Task: estimate the PBEsol result for chalcopyrite lithium aluminum ditelluride.
Answer: volumetric mass density 4.064 g/cm³, mean nearest-neighbour (NN) spacing 2.653 Å, a-axis lattice constant 6.341 Å, length of lattice vector c 11.75 Å and mean distance between the lithium site and the 4 closest atoms 2.739 Å
As measured, LiAlTe2 (I-42d) has a = 6.351, c = 11.691 Å.

Q: What does PBEsol give for CoLiSe2 (space group #166)?
A: The volumetric mass density is 5.676 g/cm³, the mean nearest-neighbour (NN) spacing is 2.465 Å, the a-axis lattice constant is 3.548 Å, the length of lattice vector c is 18.02 Å and the mean distance between the selenium site and the 6 closest atoms is 2.551 Å.

Task: estimate the PBEsol result for tetragonal silicon(IV) sulfide.
Answer: volumetric mass density 2.357 g/cm³, mean nearest-neighbour (NN) spacing 2.140 Å, a-axis lattice constant 5.493 Å, length of lattice vector c 8.614 Å and mean distance between the silicon site and the 4 closest atoms 2.140 Å
In experiments on it, a = 5.42, c = 8.718 Å (X-ray diffraction). In experiments on SiS2 (orthorhombic, Ibam), the density is 2.02 g/cm³.

Q: What does PBEsol give for GaIrLi2 (space group #216)?
A: The volumetric mass density is 8.829 g/cm³, the mean nearest-neighbour (NN) spacing is 2.564 Å, the a-axis lattice constant is 5.920 Å and the mean distance between the iridium site and the 8 closest atoms is 2.564 Å.

Q: What does PBEsol give for Rb4Br3F (space group #221)?
A: The volumetric mass density is 3.372 g/cm³, the mean nearest-neighbour (NN) spacing is 3.331 Å, the a-axis lattice constant is 6.663 Å, the average bond length from F to its 6 closest atoms is 3.331 Å and the average bond length from Br to its 6 closest atoms is 3.331 Å.

Task: estimate the PBEsol result for ordered Al0.25Ga0.75P (space group #121).
Answer: volumetric mass density 3.702 g/cm³, mean nearest-neighbour (NN) spacing 2.357 Å, a-axis lattice constant 5.446 Å, length of lattice vector c 10.89 Å and mean distance between the aluminum site and the 4 closest atoms 2.363 Å

Task: estimate the PBEsol result for MgCNi3 (space group Pm-3m) (-2% biaxial strain in the (001) plane).
Answer: volumetric mass density 6.751 g/cm³, mean nearest-neighbour (NN) spacing 2.014 Å, shortest C nearest-neighbour distance 1.848 Å, maximum distance from C to its first-shell neighbors 1.912 Å and εzz (z normal to the (001) plane) 1.359 %

Q: What does PBEsol give for CdZnSeTe (space group #25)?
A: The volumetric mass density is 5.697 g/cm³, the mean nearest-neighbour (NN) spacing is 2.564 Å, the a-axis lattice constant is 4.258 Å, the unit cell dimension b is 4.310 Å, the length of lattice vector c is 6.104 Å and the mean distance between the zinc site and the 4 closest atoms is 2.556 Å.

Task: estimate the PBEsol result for WMo3 (space group P4/mmm).
Answer: volumetric mass density 12.70 g/cm³, mean nearest-neighbour (NN) spacing 2.716 Å, a-axis lattice constant 4.435 Å, length of lattice vector c 3.135 Å and mean distance between the tungsten site and the 8 closest atoms 2.716 Å

Q: What does PBEsol give for ordered Cd0.5Zn0.5Te (space group #115)?
A: The volumetric mass density is 5.793 g/cm³, the mean nearest-neighbour (NN) spacing is 2.703 Å, the a-axis lattice constant is 4.430 Å, the length of lattice vector c is 12.65 Å and the mean distance between the tellurium site and the 4 closest atoms is 2.723 Å.

Q: What does PBEsol give for zinc-blende cadmium monosulfide?
A: The volumetric mass density is 4.831 g/cm³, the mean nearest-neighbour (NN) spacing is 2.527 Å, the a-axis lattice constant is 5.835 Å and the mean distance between the sulfur site and the 4 closest atoms is 2.527 Å.
Measurements on it find a density of 4.82 g/cm³ (cubic) and a = 5.82 Å (zincblende, synthetic).

Task: estimate the PBEsol result for zinc-blende boron monophosphide (-0.5% uniaxial strain along [110]).
Answer: volumetric mass density 3.015 g/cm³, mean nearest-neighbour (NN) spacing 1.953 Å, shortest P nearest-neighbour distance 1.953 Å, maximum distance from P to its first-shell neighbors 1.957 Å and mean ε_trans 0.061 %
In the lab, unstrained BP (cubic, F-43m) shows a density of 2.97 g/cm³.

Q: What does PBEsol give for Ga2PN (space group #156)?
A: The volumetric mass density is 4.934 g/cm³, the mean nearest-neighbour (NN) spacing is 2.064 Å, the a-axis lattice constant is 3.503 Å, the length of lattice vector c is 5.840 Å and the mean distance between the nitrogen site and the 4 closest atoms is 2.059 Å.

Q: What does PBEsol give for AgBaSb (space group #194)?
A: The volumetric mass density is 6.699 g/cm³, the mean nearest-neighbour (NN) spacing is 3.042 Å, the a-axis lattice constant is 4.796 Å, the length of lattice vector c is 9.133 Å and the mean distance between the antimony site and the 3 closest atoms is 2.769 Å.
As measured, it has a = 4.837, c = 9.177 Å (diffraction).

Q: What does PBEsol give for InRb (space group #227)?
A: The volumetric mass density is 4.923 g/cm³, the mean nearest-neighbour (NN) spacing is 3.527 Å, the a-axis lattice constant is 8.146 Å and the mean distance between the rubidium site and the 8 closest atoms is 3.527 Å.

Task: estimate the PBEsol result for magnesium monosulfide (MgS) (space group #216).
Answer: volumetric mass density 2.078 g/cm³, mean nearest-neighbour (NN) spacing 2.446 Å, a-axis lattice constant 5.648 Å and mean distance between the magnesium site and the 4 closest atoms 2.446 Å
As measured, it has a = 5.62 Å (zincblende). As measured, MgS (cubic, Fm-3m) has a density of 2.68 g/cm³ (theoretical density).

Q: What does PBEsol give for platinum dialuminide (PtAl2) (space group #164)?
A: The volumetric mass density is 9.019 g/cm³, the mean nearest-neighbour (NN) spacing is 2.601 Å, the a-axis lattice constant is 2.923 Å, the length of lattice vector c is 6.196 Å and the mean distance between the aluminum site and the 12 closest atoms is 2.813 Å.
Experimentally, PtAl2 (Fm-3m) has a density of 7.963 g/cm³ (X-ray).

Q: What does PBEsol give for cubic aluminium antimonide (+1% biaxial strain in the (001) plane)?
A: The volumetric mass density is 4.195 g/cm³, the mean nearest-neighbour (NN) spacing is 2.674 Å, the shortest Al nearest-neighbour distance is 2.674 Å, the maximum distance from Al to its first-shell neighbors is 2.674 Å and the εzz (z normal to the (001) plane) is -1.010 %.
Experimentally, unstrained AlSb (cubic, F-43m) has a density of 4.26 g/cm³ (298 K).

Q: What does PBEsol give for rock-salt TiN (space group Fm-3m) (-3.6% uniaxial strain along [110])?
A: The volumetric mass density is 5.636 g/cm³, the mean nearest-neighbour (NN) spacing is 2.079 Å, the shortest Ti nearest-neighbour distance is 2.079 Å, the maximum distance from Ti to its first-shell neighbors is 2.112 Å and the mean ε_trans is 0.904 %.
As measured, unstrained TiN (Fm-3m) has a density of 5.29 g/cm³.

Task: estimate the PBEsol result for HInO2 (space group Pmn21).
Answer: volumetric mass density 6.181 g/cm³, mean nearest-neighbour (NN) spacing 1.433 Å, a-axis lattice constant 3.293 Å, unit cell dimension b 4.555 Å, length of lattice vector c 5.295 Å and mean distance between the indium site and the 6 closest atoms 2.190 Å
In experiments on it, the density is 6.25 g/cm³ (X-ray density) and a = 3.27, b = 4.56, c = 5.26 Å (diffraction, on the paper's own axes).

Q: What does PBEsol give for hexagonal tantalum diboride?
A: The volumetric mass density is 12.42 g/cm³, the mean nearest-neighbour (NN) spacing is 1.995 Å, the a-axis lattice constant is 3.085 Å, the length of lattice vector c is 3.288 Å and the mean distance between the tantalum site and the 12 closest atoms is 2.424 Å.
As measured, it has a density of 12.6 g/cm³ (AlB2 type, X-ray) and a = 3.078, c = 3.265 Å (AlB2 type).

Task: estimate the r²SCAN result for β-moly disilicide (space group #181).
Answer: volumetric mass density 6.322 g/cm³, mean nearest-neighbour (NN) spacing 2.556 Å, a-axis lattice constant 4.587 Å, length of lattice vector c 6.579 Å and mean distance between the molybdenum site and the 10 closest atoms 2.616 Å
In the lab, it shows a density of 6.32 g/cm³ (β, CrSi2 type) and a = 4.596, c = 6.55 Å (β, CrSi2 type).

Task: estimate the PBEsol result for purple plague (gold dialuminide) (space group #225) (+1.6% biaxial strain in the (110) plane).
Answer: volumetric mass density 7.589 g/cm³, mean nearest-neighbour (NN) spacing 2.605 Å, shortest Au nearest-neighbour distance 2.605 Å, maximum distance from Au to its first-shell neighbors 2.621 Å and εzz (z normal to the (110) plane) -1.655 %
Experimentally, unstrained AuAl2 (C1, Fm-3m) has a density of 7.5 g/cm³.

Task: estimate the PBEsol result for SnSrGe (space group #187).
Answer: volumetric mass density 5.414 g/cm³, mean nearest-neighbour (NN) spacing 2.984 Å, a-axis lattice constant 4.709 Å, length of lattice vector c 4.455 Å and mean distance between the tin site and the 3 closest atoms 2.719 Å